compound, space group, system, theory, theoretical bandgap energy [eV], measured
K2Sn2S5, C2/c, on the r2SCAN+rVV10 structure, "G0W0 from r²SCAN, plus r²SCAN's shift by spin-orbit coupling", 2.81, band gap 2.36 eV (monoclinic)
Cu3N, Pm-3m, on the r2SCAN structure, HISS, 1.18, "optical gap 1.92 eV (anti-ReO3, UV-vis absorption)"
cyclohexasulfur (S), -, -, HSE06+D3, 3.01, S (Fddd): band gap 2.65 eV (298 K)
K2Ce(PO4)2, I4_1/amd, r2SCAN-optimized structure, DD-RSH-CAM with spin-orbit coupling, 6.73, K2Ce(PO4)2 (P21/c): band gap 2.46 eV (optical absorption)